Simulation summary

formula & space group & system & method & remark & result & experiment \\
\hline
CsZnAs3O6 & R3 & - & LDA & doubtful: it includes the strain energy of another functional's geometry & ΔHf -1.5 eV/atom & - \\
InAl3NAs3 & Cm & biaxially strained by +1% in the (001) plane & CHGNet 0.3.0 (machine-learned potential) & - & elastic strain energy 0.438 meV atom⁻¹; mean in-plane stress σ∥ (positive = tensile) 0.333 GPa & - \\
ordered Hf0.5Zr0.5N & P4/mmm & using the HfTiN2 cell parameters & revPBE & - & density of electronic states g(E) within roughly 0.2 eV on either side of the Fermi level 0.284 states/eV per atom; mean carrier speed at the Fermi energy 10.77 10⁵ m/s & - \\
CaMg2N2 & P-3m1 & - & PBE+D3(BJ) & - & cell volume per atom 13 Å³ per atom & - \\
VHf2NbO8 & Cmm2 & - & PET-OMat-S (machine-learned potential) & - & polycrystalline shear modulus in the Voigt-Reuss-Hill approximation 83.08 GPa; Young's modulus (Voigt–Reuss–Hill average) 219.1 GPa; Poisson's ratio (Voigt–Reuss–Hill average) 0.319; polycrystalline P-wave velocity 6.616 km s⁻¹; speed of sound (shear waves, polycrystal) 3.413 km s⁻¹; θD from elastic constants 494.2 K & - \\
CuAlTe2 & I-42d & - & HSE06 & - & calculated band gap Eg 2.1 eV & band gap 2.06 eV (approximate) \\
ordered Cd0.5Hg0.5Se & P3m1 & uniaxially strained by -0.75% along [1-100] & PBE & - & cell volume per atom 30 Å³ per atom & - \\
ordered Sr0.5Ca0.5TiO3 & P4/mmm & - & rigid-ion Morse (force field) & - & cell volume per atom 12 Å³ per atom & - \\
Hf2GeSiO8 & I-4 & -1.5% uniaxial strain along [100] & PBEsol & - & hole effective mass (harmonic mean over directions) 1.349 m_0; elastic strain energy 2.261 meV atom⁻¹; uniaxial stress σ (positive in tension) -4.674 GPa & - \\
fluorite-type CoSi2 & Fm-3m & - & AM05+SOC & - & density of electronic states g(E) within roughly 0.2 eV on either side of the Fermi level 0.351 states/eV per atom; mean carrier speed at the Fermi energy 7.332 10⁵ m/s & - \\
BeZn2S2Se & P3m1 & - & PBEsol & without LO-TO splitting & highest optical phonon frequency at Γ 534 cm⁻¹ & - \\
gallium antimonide & I-4m2 & uniaxially strained by -1.5% along [110] & RPBE & - & lowest zone-center optical phonon frequency (negative if imaginary) 44.24 cm⁻¹ & - \\
lanthanum hexaboride & Pm-3m & - & SCAN & - & cell volume per atom 10 Å³ per atom & volume 10.26 Å³/atom (diffraction) \\
DyTaO4 & P2/c & +2% biaxial strain in the (010) plane, other dimensions held & PBEsol & - & maximum spin magnetic moment on a single atom 4.840 μB; elastic strain energy 11.77 meV atom⁻¹; mean in-plane stress σ∥ (positive = tensile) 7.833 GPa & - \\
MgCAg3 & Pm-3m & - & r2SCAN & - & density of electronic states g(E) within roughly 0.2 eV on either side of the Fermi level 0.153 states/eV per atom & - \\
SrCaRu2O6 & I-42m & +1% biaxial strain in the (001) plane, other dimensions held & PBE & - & magnetization M 0.4 μB per atom & - \\
WSeTe & - & two-dimensional crystal, +1.2% in-plane biaxial strain & r2SCAN & - & elastic strain energy 3.819 meV atom⁻¹; mean in-plane 2D stress (positive = tensile) 1.505 N/m & - \\
CoP6Te2 & P-62m & - & LDA & - & calculated band gap Eg 0.0 eV & - \\
HfSSe & P-3m1 & at a pressure of 2 GPa & LDA & - & cell volume per atom 21 Å³ per atom & - \\
nickel oxide & - & two-dimensional crystal & PET-OMat-S (machine-learned potential) & - & frequency of the highest optical mode at Γ in the computed cell 584.8 cm⁻¹ & - \\
ordered Na0.5Li0.5MnS2 & Pmm2 & biaxially strained by +0.5% in the (001) plane & SevenNet-l3i5 (machine-learned potential) & not the ground state & cell volume per atom 18 Å³ per atom & - \\
InGaO3 & I4/mcm & at a pressure of 9 GPa & SevenNet-l3i5 (machine-learned potential) & - & cell volume per atom 11 Å³ per atom & InGaO3 (P63/mmc) at ambient pressure: volume 11.42 Å³/atom (diffraction) \\
HfMoN2 & P-6m2 & - & PBE & - & density of electronic states g(E) within roughly 0.2 eV on either side of the Fermi level 0.433 states/eV per atom & - \\
ordered Rb0.6Na0.4Br & I4/mmm & - & PBE0 & - & calculated band gap Eg 5.7 eV & - \\
Ga2AlSb3 & P3m1 & - & PBE & doubtful: the gap is so narrow that the bands may be inverted & hole effective mass (harmonic mean over directions) 0.055 m_0 & - \\
ordered Ta0.5Nb1.5AsBi & Pmm2 & - & PBE & doubtful: it includes the strain energy of another functional's geometry & ΔHf -0.1 eV/atom & - \\
Ba2YCu3O8 & P4/mmm & +2% biaxial strain in the (001) plane & PET-OMat-S (machine-learned potential) & - & elastic strain energy 8.692 meV atom⁻¹; mean in-plane stress σ∥ (positive = tensile) 5.262 GPa & - \\
boron nitride & P-6m2 & biaxially strained by -1.6% in the (0001) plane & rev-vdW-DF2 & - & unit cell dimension a 2.470 Å; crystallographic density Dx 2.410 g/cm^3; nearest-neighbor distance averaged over all atoms 1.426 Å; shortest B–neighbor distance in the first coordination shell 1.426 Å; largest B–ligand distance in the first coordination shell 1.426 Å; strain component in the direction normal to (0001) -0.088 % & unstrained BN (cubic, zincblende, F-43m): density 3.48 g/cm³ (theoretical density); unstrained BN (α, hexagonal, P-6m2): a = 2.504, c = 6.661 Å \\
ZrSnS2Se2 & - & sheet, -1% uniaxial strain along a shortest lattice vector & optB88-vdW & doubtful: this method may have relaxed the cell to another structure than the given one & elastic strain energy 0.946 meV atom⁻¹ & - \\
PbSiGe2 & P3m1 & uniaxially strained by -2.25% along [0001] & SevenNet-0 (machine-learned potential) & - & cell volume per atom 28 Å³ per atom & - \\
B11 ZrAg & P4/nmm & ε_biax = -1.5% in the (100) plane, all other strains zero & PBEsol & - & lowest zone-center optical phonon frequency (negative if imaginary) 135.2 cm⁻¹ & - \\
MnFeAs & P4/nmm & uniaxially strained by +1.5% along [110] & PET-OMat-S (machine-learned potential) & - & cell volume per atom 14 Å³ per atom & unstrained MnFeAs (P4/nmm): volume 14.00 Å³/atom (diffraction) \\